Computed values

CuTe, sheet, +3% biaxial strain in its plane by PET-OMat-S (machine-learned potential) → lowest optical phonon at the zone centre (negative if imaginary) 64.47 cm⁻¹
SnGeO<sub>4</sub> (P2<sub>1</sub>/c), +3% equibiaxial strain in (001) by MACE-MPA-0 (machine-learned potential) → energy relative to the unstrained cell 17.59 meV/atom, mean in-plane stress, positive in tension 7.887 GPa
WS2 (P63/mmc), +2% uniaxial strain along [11-20] by DFT-LDA → lowest optical phonon at the zone centre (negative if imaginary) 27.48 cm⁻¹
Al<sub>7</sub>InN<sub>4</sub>P<sub>4</sub> (Cm), +1% equibiaxial strain in (010) by DFT (PBE) → volume 16 Å³ per atom
Sc2Te3, sheet, +2% uniaxial strain along a shortest lattice vector by hybrid DFT (HSE06) → electron affinity 4.4 eV
wurtzite MgO (P63mc), +1.8% shear strain between [1-100] and [0001] by DFT (PBE) → mean distance to the nearest neighbour 1.988 Å, shortest distance from O to its first shell of neighbours 1.988 Å, longest distance from O to its first shell of neighbours 2.005 Å
molybdenum monophosphide (P-6m2) by DFT (PBEsol) → lattice constant a 3.209 Å, lattice constant c 3.173 Å, density 7.449 g/cm³, mean distance to the nearest neighbour 2.439 Å, shortest distance from P to its first shell of neighbours 2.439 Å, longest distance from P to its first shell of neighbours 2.439 Å; vs observed: a = 3.223, c = 3.191 Å (diffraction), density = 7.34 g/cm³
CuInW<sub>2</sub>O<sub>8</sub> (P2), [001] axis strained uniaxially by -1% by DFT (PBEsol) (remark: doubtful) → mean transverse strain 0.417 %
α-lithium aluminium oxide, +0.5% equibiaxial strain in (0001) by rigid-ion Morse (force field) (remark: without LO-TO splitting) → highest zone-center phonon 843 cm⁻¹
LaYC<sub>2</sub>I<sub>2</sub> (Cm), +3.6% biaxial strain in (001), no Poisson relaxation by PBE+D3(BJ) → mean distance to the nearest neighbour 2.320 Å, shortest distance from La to its first shell of neighbours 2.519 Å, longest distance from La to its first shell of neighbours 2.914 Å
NaYbS<sub>2</sub> (R-3m), uniaxial strain ∥ [0001]: +2%, transverse dimensions constant by DFT (r2SCAN) (remark: 4f levels left out) → theoretical band gap 2.8 eV; vs observed: unstrained NaYbS2 (R-3m): band gap = 2.7 eV (optical absorption)
MoReTe4 (P-6m2) by DFT-LDA → density of states within about 0.2 eV of the Fermi level 0.640 states/eV per atom, largest spin moment on one atom 0.000 μB